HSE06 gives monoclinic Er1 K1 O6 Si2 (C2/c) (remark: 4f levels left out) a theoretical Eg of 6.89 eV.
r2SCAN predicts that monoclinic O5 Pb1 Si1 Sr1 (C2/c) has a ΔHf of -2.38 eV/atom.
r2SCAN+U predicts that monoclinic Cu7 Gd1 La23 Mn1 O48 (Cm) has a ΔHf of -3.06 eV/atom.
HSE06 gives triclinic ordered Mg0.25Zn0.75NH2F (P1) a ΔHf of -1.15 eV/atom.
r2SCAN gives tetragonal Cd1 Ge1 S4 Tl2 (I-42m) a modulus of elasticity in shear of 12 GPa and a modulus of elasticity of 32 GPa.
PBEsol predicts that orthorhombic Ge2 Ni3 (Pmma) has a D_calc of 8.61 g/cm^3, an E_hull (compound itself excluded from the hull) of 13 meV/atom and a density of states at the Fermi level of 0.53 per eV per atom.
r2SCAN predicts that the (20-21) facet of hexagonal Al1 Pd6 Ta1 (P6_3/mmc) has a surface energy σ of 1.96 J m-2.
r2SCAN+rVV10 gives In2Se5 (C2/m) a D_calc of 5.44 g/cm^3, an E_hull (compound itself excluded from the hull) of 55 meV/atom and an E_coh per atom of 3.11 eV/atom.
HSE06 gives triclinic Bi1 F7 O1 Te1 (P-1) a theoretical Eg^dir of 5.55 eV and a D_calc of 4.34 g/cm^3.
r2SCAN gives orthorhombic Cs1 S1 Sc1 Se2 Zn1 (Cmcm) a mean atomic volume of 27.0 Å3/atom.
r2SCAN+U predicts that Ba3Cu3Sc4O12 (I4/mcm) has a modulus of elasticity in shear of 70 GPa and a modulus of elasticity of 179 GPa.
In experiments on Er1 Ga1 (Cmcm), the ordered moment is 8.7 μB (for Er, 3 K, high-resolution neutron powder diffraction). r2SCAN gives orthorhombic Er1 Ga1 (Cmcm) (remark: 4f moments left out) a maximum local moment m_max of 0.08 Bohr magnetons, a magnetization of 0.06 T, a modulus of the electron spin polarization P(EF) of 36 % and an E(lowest non-FM order) − E(FM) of 7 meV per magnetic atom.
r2SCAN gives trigonal In2 Mg1 Pd2 (P-3m1) a ΔHf of -0.62 eV/atom.
HSE06 gives triclinic Gd1 Hf6 O16 Ta1 (P1) a theoretical Eg of 5.20 eV.
r2SCAN predicts that cubic O7 Pa2 Ra2 (Fd-3m) has a net magnetization of 0.00 μ_B/atom.
r2SCAN predicts that the (0001) facet of rhombohedral C7 Pt2 Ta8 (R-3m) has a WF of 4.41 eV.